DFT results

monoclinic AlRbS₂ [C2/c, No. 15] by r²SCAN-L → volume 27.8 Å³/atom
monoclinic Sn₃Pb₃SeS₅ [Cm, No. 8] by r²SCAN+rVV10 → volume 26.6 Å³/atom
cubic ZnIr₇ [Fm3̄m, No. 225] by PET-MAD-S 1.6 (machine-learned potential) → volume 14.1 Å³/atom
TaInSe2 [P-6m2] by HSE06 hybrid DFT → volume 23.8 Å³/atom
rhombohedral magnesium sulphide [R3m, No. 160] by r²SCAN+D4 → volume 22.5 Å³/atom [observed: MgS (Fm-3m): volume = 17.61 Å³/atom (diffraction)]
tetragonal PdZr₂Sb₃ [P4̄m2, No. 115] by r2SCAN meta-GGA → volume 22.5 Å³/atom
La2LuAlS6 [R3] by MACE-MPA-0 (machine-learned potential) → volume 23.4 Å³/atom
triclinic AlSeH [P1, No. 1] by HSE06+D3(BJ) → volume 20.5 Å³/atom
Ca2Rh3Ni [R-3m] by r2SCAN meta-GGA → volume 16.9 Å³/atom
CdTiO3 [Cmc21] by r2SCAN meta-GGA → volume 11.5 Å³/atom [observed: CdTiO3 (Pna21): volume = 11.03 Å³/atom (diffraction)]
Os2B3 [P63/mmc] by SCAN → volume 9.5 Å³/atom
Ca3Sn2PbS6 [C2/m] by SevenNet-0 (machine-learned potential) → volume 24.8 Å³/atom